First-principles data

crystal	space group	case	method	remark	result	measured
marcasite FeTe2	Pnnm	(001) surface, 11.5 Å film	PBEsol	doubtful	γ_surf 1.19 J m⁻²	-
Hf3 O8 Zr1	P-42m, tetragonal	neutral vacancy on the O sublattice (next to 1 Hf and 1 Zr), 48-atom cell	r²SCAN	-	maximum host-atom displacement 0.253 Å	-
RuIr	R-3m	(11-20) surface, 8.1 Å film	revPBE	-	calculated VBM–CBM gap 0.00 eV	-
Ca1 O2 Zn1	P3m1, trigonal	Y atom occupying a Ca lattice site (site 1 of 3), 1 in 12	PBEsol	doubtful: the moment doesn't fit the electron count, so bands are partly filled on this k-mesh	net spin magnetisation per cell 0.554 μB; largest local magnetic moment (spin contribution) 0.015 μB	-
quartz (SiO2)	P3221, trigonal	(0001) slab, 16.4 Å film	PW91	-	IP 8.41 eV	SiO2 (amorphous): ionisation energy = 9.4 eV
Ti1 W1(010) surface	Cmmm, orthorhombic	6.8 Å film	PBE	-	near-Fermi-level density of states (DOS, window half-width ≈ 0.2 eV) 1.538 states/eV per atom	-
As1 Ga3 In1 P1 Sb2(010) surface	Cm, monoclinic	4.2 Å film	MACE-MPA-0 (machine-learned potential)	-	γ_surf 0.39 J m⁻²	-
Ir3RuSe8	R-3	-	SCAN	doubtful: it includes the strain energy of another functional's geometry	formation enthalpy -0.30 eV atom⁻¹	-
C1 N1 Nb2	P-3m1, trigonal	neutral C on the N site, under +2% of biaxial strain in the (0001) plane, 36-atom cell, from the pure elements	PBEsol	-	defect formation enthalpy ΔHf 1.64 eV	-
Mo1 Te8 W3	Pm, monoclinic	-	PBE+D3(BJ)	-	unit cell dimension a 6.277 Å; unit-cell parameter b 3.487 Å; crystal density 9.376 g/cc; mean NN distance 2.743 Å; lattice angle β of the conventional cell 90.92 °; mean bond length at the Te site for 3-fold coordination 2.761 Å	-
wurtzite ZnTe(10-10) surface	-	11.3 Å film	PBE0@PBE	-	electron affinity χ 3.03 eV	ZnTe (F-43m): electron affinity = 3.53 eV
C2 Hg1 Pb1 Ti4	P-6m2, hexagonal	-	r²SCAN	doubtful: it includes the strain energy of another functional's geometry	formation enthalpy -0.72 eV atom⁻¹	-